DFT results

* K2CrPu3O12 [C2/m]: r²SCAN volume 17 Å³/atom
* Sc3Zr3TiN8 [R-3m]: r²SCAN volume 12 Å³/atom
* AgCs₄F₈Rb₃ [C2/m]: r²SCAN volume 24 Å³/atom
* Ba₂P₃Pd₇Sc [I4̄m2]: r²SCAN volume 19 Å³/atom
* CdCl₆Na₂Sn [R3]: r²SCAN+rVV10 volume 26 Å³/atom
* AlB₂CrFe [Amm2]: r²SCAN volume 9 Å³/atom
* Ga₂IrNi₉ [P4/mmm]: r²SCAN volume 11 Å³/atom
* CaMg2Ag [Cmcm]: r²SCAN volume 25 Å³/atom
* gamma-AlLiO₄Si: r²SCAN volume 12 Å³/atom; vs experimental value: volume 11.67 Å³/atom (diffraction)
* Mg₂N₄SiTi [Pmn2₁]: r²SCAN volume 11 Å³/atom
* FeNiSiV [F4̄3m]: r²SCAN volume 11 Å³/atom
* Cl₂CrF₄Rb₂ [I4/mmm]: r²SCAN+U volume 21 Å³/atom
* Ba3Pt4Sb4 [Immm]: r²SCAN+rVV10 volume 27 Å³/atom
* Ca₂Sb₃Zn₂ [C2/m]: r²SCAN+rVV10 volume 26 Å³/atom
* C₁₄H₃₈N₄NiO₁₀ [P1̄]: r²SCAN+rVV10 volume 8 Å³/atom
* Al₆Au₁₂La [R3̄m]: r²SCAN volume 19 Å³/atom
* O₅Rb₅Th [C2/m]: r²SCAN volume 23 Å³/atom
* Ba₄Ca₂Sr₅ [C2/m]: r²SCAN volume 58 Å³/atom
* Bi6CoO8(SO4)2 [C2]: r²SCAN+U volume 14 Å³/atom; vs experimental value: volume 14.26 Å³/atom (293 K, diffraction)
* Al₃PtV₁₂ [Pmmm]: r²SCAN volume 14 Å³/atom
* CdF₈NaZn₂ [I4̄]: r²SCAN volume 12 Å³/atom
* GeTi₂ [P6₃/mmc]: r²SCAN volume 16 Å³/atom
* CoCu₃Ga₆ [P3m1]: r²SCAN volume 14 Å³/atom
* Au₄CaMgZn₂ [R3̄m]: r²SCAN volume 19 Å³/atom